{"formula": "intermetallic Nb₃W", "sg": "Fm-3m", "xc": "PET-MAD-S 1.6 (machine-learned potential)", "transverse speed of sound in a polycrystal [km/s]": 1.623, "elastic Debye temperature [K]": 210.6}
{"formula": "titanium nickel germanide (TiNiGe₂)", "sg": "Pmn2₁", "case": "(100) facet, 7.7 Å thick", "xc": "PBEsol", "density of states within about 0.2 eV of the Fermi level [states/eV per atom]": 0.614}
{"formula": "Al₅Ga₃Te₄Se₄", "case": "neutral Al-on-Ga antisite defect (AlGa) (next to 1 Al and 3 Se) in a sheet, 32-atom supercell, referenced to the pure elements", "xc": "PBE", "remark": "doubtful: it includes the strain energy of another functional's geometry", "formation energy [eV]": -0.2}
{"formula": "BaSrMn2O6", "sg": "P-6m2", "xc": "PBE", "remark": "not the ground state; doubtful: it includes the strain energy of another functional's geometry", "energy of mixing from BaMnO3 and SrMnO3 in the P63/mmc structure [meV/atom]": 10.57}
{"formula": "CaLa5", "sg": "C2/m", "case": "(010) surface, 5.6 Å film", "xc": "PBEsol", "computed band gap [eV]": 0.0}
{"formula": "zinc selenide (ZnSe)", "measured": "static permittivity = 9.1 (clamped)", "xc": "PBEsol", "remark": "doubtful", "static dielectric constant": 10}
{"formula": "TiTaCo8Cu2", "sg": "R3m", "case": "Au substituting for Co (site 4 of 4), 4.17% Au", "xc": "PBEsol", "lattice constant a [Å]": 4.608, "lattice constant c [Å]": 22.92, "mean distance from the doped site to its 6 nearest neighbours [Å]": 2.450, "change in volume per atom [%]": 2.087}
{"formula": "CdGeI₆", "sg": "P312", "case": "2D sheet, 1L nanosheet", "xc": "PBE+D3", "electron affinity [eV]": 5.7}
{"formula": "niobium molybdenum sulfide (NbMoS₄)", "sg": "Cm", "case": "2D sheet, 1L nanosheet", "xc": "r2SCAN+rVV10", "work function [eV]": 6.2}
{"formula": "ordered Mg₀.₂Zn₀.₈S", "sg": "I-4", "xc": "PBEsol", "hole mass (harmonic mean over directions) [m_e]": 0.409}
{"formula": "ordered MoS₁.₂₅Se₀.₇₅", "sg": "P3m1", "case": "Fe incorporated on the Mo sublattice (FeMo) (site 3 of 4), 1/12 substitution", "xc": "PBE+D3(BJ)", "lattice constant a [Å]": 3.195, "lattice constant c [Å]": 24.48, "mean distance from the doped site to its 6 nearest neighbours [Å]": 2.307, "change in volume per atom [%]": -0.593}
{"formula": "MgCd2O3", "sg": "P3m1", "case": "(11-20) surface, 8.7 Å film", "xc": "HSE06", "computed smallest direct gap [eV]": 2.213}
{"formula": "PtSiS", "sg": "P2₁3", "case": "neutral missing Pt atom (VPt), simulation box of 24 atoms", "xc": "PBE", "mean outward shift of the defect site's first shell of neighbours [Å]": 0.024, "largest shift of a host atom [Å]": 0.076}
{"formula": "Al4Te2SeS", "case": "sheet", "xc": "r2SCAN", "lattice constant a [Å]": 3.882, "mean distance to the nearest neighbour [Å]": 2.505, "height between the outermost atoms [Å]": 5.012, "mean distance from Se to its 3 nearest neighbours [Å]": 2.509, "mean distance from S to its 3 nearest neighbours [Å]": 2.391}
{"formula": "zinc-blende InP", "sg": "F-43m", "case": "As substituting for P, 1 in 16", "xc": "PBE", "lattice constant a [Å]": 5.972, "mean distance from the doped site to its 4 nearest neighbours [Å]": 2.651, "change in volume per atom [%]": 0.696}
{"formula": "CdI2-type hafnium disulfide", "case": "Sb incorporated on the Hf sublattice (SbHf), (0001)-oriented, in-plane biaxial strain of +3%, 1 of 9 sites doped", "measured": "HfS2 (P-3m1): band gap = 1.96 eV (n-type)", "xc": "PBE+D3(BJ)", "computed widest gap near the Fermi level [eV]": 1.046, "computed gap between filled and empty levels [eV]": 0.000}
{"formula": "ordered In₀.₅Ga₀.₅P", "sg": "Pmn2₁", "case": "(100) facet, 4.0 Å thick", "measured": "bulk In0.5Ga0.5P (alloy, F-43m): band gap = 1.9 eV (295 K)", "xc": "HSE06@PBE", "computed smallest direct gap [eV]": 2.696}
{"formula": "TiW2", "sg": "Cmmm", "case": "(010) surface, 20.2 Å film", "xc": "PBEsol", "work function [eV]": 4.6}
{"formula": "Cs₂SnGeBr₃Cl₃", "sg": "Pmmm", "xc": "r2SCAN", "remark": "doubtful: it includes the strain energy of another functional's geometry", "formation energy [eV/atom]": -1.5}
{"formula": "NbSeTe", "sg": "P3m1", "case": "Sb incorporated on the Se sublattice (SbSe) (site 2 of 4), Sb doping level: 8.33%", "xc": "rev-vdW-DF2", "density of states within about 0.4 eV of the Fermi level [states/eV per atom]": 0.797}
{"formula": "hexagonal Li3P", "sg": "P63/mmc", "xc": "r2SCAN", "computed widest gap near the Fermi level [eV]": 1.110, "computed gap between filled and empty levels [eV]": 1.110}
{"formula": "InAl₂PAs₂", "sg": "Imm2", "case": "(100) facet, 8.2 Å thick", "xc": "PBE", "mean distance to the nearest neighbour [Å]": 2.447, "distance between the film's outermost nuclei [Å]": 6.724, "shortest distance between two atoms [Å]": 2.347}
{"formula": "ordered In₀.₅Al₁.₅O₃", "sg": "R3", "case": "neutral missing In atom (VIn), simulation box of 40 atoms", "xc": "r2SCAN", "computed widest gap near the Fermi level [eV]": 3.734, "computed gap between filled and empty levels [eV]": 0.312}
{"formula": "hafnium tungsten nitride (HfWN₂)", "sg": "P-6", "xc": "r2SCAN", "remark": "doubtful: it includes the strain energy of another functional's geometry", "formation energy [eV/atom]": -1.2}
{"formula": "RuNiGe2", "sg": "Pmn21", "case": "(010) surface, 11.3 Å film", "xc": "PBE", "surface energy [J/m2]": 2.2}
{"formula": "Au3CuSn4", "sg": "P-3m1", "xc": "PBEsol", "lowest optical phonon at the zone centre (negative if imaginary) [cm⁻¹]": 42.44}
{"formula": "ordered Sc₀.₆In₀.₄N", "sg": "I4/mmm", "xc": "PBEsol", "lowest optical phonon at the zone centre (negative if imaginary) [cm⁻¹]": 96.36}
{"formula": "Se", "sg": "P3121", "case": "Sb substituting for Se, under -1% of biaxial strain in the (0001) plane, 1 in 27", "xc": "PBEsol", "lattice constant a [Å]": 4.017, "lattice constant c [Å]": 5.217, "mean distance from the doped site to its 2 nearest neighbours [Å]": 2.670, "change in volume per atom [%]": 0.856}
{"formula": "ordered Mg₀.₂₅Hg₀.₇₅Te", "sg": "P-43m", "xc": "PBEsol", "energy of mixing from MgTe and HgTe in the F-43m structure [meV/atom]": 11.46}
{"formula": "intermetallic NbWAl₆", "sg": "Cmmm", "case": "Zn incorporated on the Al sublattice (ZnAl) (site 1 of 3), 1/24 substitution", "xc": "rev-vdW-DF2", "density of states within about 0.4 eV of the Fermi level [states/eV per atom]": 0.270}
{"formula": "m-zirconium dioxide", "case": "(010) facet, 5.2 Å thick", "xc": "PBE", "ionization potential [eV]": 3.9}
{"formula": "gallium phosphide (GaP)", "case": "(110) facet, 11.7 Å thick", "measured": "ionisation energy = 6.01 eV ((110) face)", "xc": "PBE", "ionization potential [eV]": 5.3}